Simulation summary

Task: estimate the DFT (PBEsol) result for tetragonal MnMo [P4/nmm] (remark: not the ground state).
Answer: density of states N(E) averaged over approximately EF ± 0.2 eV 1.111 states/eV per atom, Fermi-surface average of vF 2.806 10⁵ m/s, spin polarisation near the Fermi level 39.47 % and maximum spin magnetic moment on a single atom 1.480 μ_B

Task: estimate the DFT (PBEsol) result for LuIn2 [P6/mmm].
Answer: density of states N(E) averaged over approximately EF ± 0.2 eV 0.392 states/eV per atom and Fermi-surface average of vF 6.240 10⁵ m/s

Task: estimate the DFT (PBEsol) result for AlB2-type HfB2 [P6/mmm].
Answer: density of states N(E) averaged over approximately EF ± 0.2 eV 0.092 states/eV per atom

Task: estimate the PBEsol+SOC result for cubic Pb2CoVO6 [Fm-3m] (lattice fixed to that of Pb2CoNbO6).
Answer: density of states N(E) averaged over approximately EF ± 0.2 eV 0.529 states/eV per atom, maximum spin magnetic moment on a single atom 2.592 μ_B and magnitude of the largest atomic orbital magnetic moment 0.118 μ_B

Q: What does DFT (r2SCAN) give for a sheet of ZrReS4 (lattice fixed to that of MoReS4)?
A: The density of states N(E) averaged over approximately EF ± 0.2 eV is 0.337 states/eV per atom.

Q: What does DFT (LDA) give for TaNi4 [R-3m]?
A: The density of states N(E) averaged over approximately EF ± 0.2 eV is 1.645 states/eV per atom, the spin polarisation near the Fermi level is -49.37 % and the maximum spin magnetic moment on a single atom is 0.544 μ_B.

Q: What does WC give for tetragonal Y5NiTe4 [I4/m]?
A: The density of states N(E) averaged over approximately EF ± 0.2 eV is 0.745 states/eV per atom.

Task: estimate the DFT (r2SCAN) result for orthorhombic CaCuO2 [Cmmm] (+3% equibiaxial strain in (010)).
Answer: density of states N(E) averaged over approximately EF ± 0.2 eV 0.274 states/eV per atom, E_strain 17.89 meV atom⁻¹ and average in-plane normal stress (+ tensile, − compressive) 7.776 GPa

Task: estimate the DFT (r2SCAN) result for rhombohedral chromium(III) selenide (-1% equibiaxial strain in (0001)).
Answer: density of states N(E) averaged over approximately EF ± 0.2 eV 0.078 states/eV per atom, spin polarisation near the Fermi level 94.17 % and maximum spin magnetic moment on a single atom 3.167 μ_B
Experimentally, unstrained Cr2Se3 (R-3) has an ordered moment of 2.6 μB (for Cr, 6.5 K, quoted from the magnetic structure study of Adachi et al.).

Q: What does WC give for VCo [Pm-3m] (+1.5% uniaxial strain along [111])?
A: The density of states N(E) averaged over approximately EF ± 0.2 eV is 1.059 states/eV per atom, the Fermi-surface average of vF is 2.621 10⁵ m/s, the spin polarisation near the Fermi level is 69.37 % and the maximum spin magnetic moment on a single atom is 1.189 μ_B.

Task: estimate the WC result for tetragonal Ta4ZrFe5 [P4/mmm] (external pressure of 6 GPa).
Answer: density of states N(E) averaged over approximately EF ± 0.2 eV 0.733 states/eV per atom, spin polarisation near the Fermi level 65.46 % and maximum spin magnetic moment on a single atom 1.088 μ_B

Q: What does hybrid DFT (HSE06) give for rhombohedral YPd4Cu2Si [R-3m] (+1.5% (0001) biaxial strain, out-of-plane dimension fixed)?
A: The density of states N(E) averaged over approximately EF ± 0.2 eV is 0.373 states/eV per atom, the E_strain is 6.484 meV atom⁻¹ and the average in-plane normal stress (+ tensile, − compressive) is 4.319 GPa.